DFT results

According to r²SCAN, triclinic Mg₃Mn₅O₄(BO₃)₄ (P1) has a bulk modulus of 134 GPa. At the r²SCAN level, CuIn3Se5 (C2221) shows a bulk modulus of 37 GPa. According to r²SCAN, orthorhombic Sc₅SbSe₄ (Immm) has a bulk modulus of 83 GPa. According to r²SCAN, orthorhombic Nd₄HgS₂ (Cmcm) has a bulk modulus of 70 GPa. According to r2SCAN+U, triclinic MgNi₉O₁₀ (P-1) has a bulk modulus of 208 GPa. According to PBEsol, trigonal Sc₃PtCu₂ (P-3m1) has a bulk modulus of 115 GPa. At the r²SCAN level, tetragonal AgAlSiTe₄ (I-4) shows a bulk modulus of 32 GPa. According to r²SCAN, tetragonal Hf₂Ge (I4/mcm) has a bulk modulus of 142 GPa. At the r²SCAN level, B20 MnSi (P213) shows a bulk modulus of 189 GPa. In experiments on it, the bulk modulus is 167 GPa (X-ray diffraction in a diamond anvil cell). According to r²SCAN, monoclinic Ba₃Si₂As₄ (C2/c) has a bulk modulus of 41 GPa. According to r2SCAN+rVV10, orthorhombic La₃ZnN (Pnma) has a bulk modulus of 66 GPa. According to r²SCAN, cubic Al₅Se₈ (F-43m) has a bulk modulus of 58 GPa. According to PBEsol, rhombohedral Nb₅Al₂C₃ (R-3m) has a bulk modulus of 202 GPa. At the r²SCAN level, monoclinic Cd₂Sn₂Sb₃P (C2) shows a bulk modulus of 47 GPa. At the r2SCAN+rVV10 level, monoclinic Tl₄SnSe₄ (P2₁/c) shows a bulk modulus of 25 GPa. At the r²SCAN level, NbCuSi (P4/nmm) shows a bulk modulus of 195 GPa.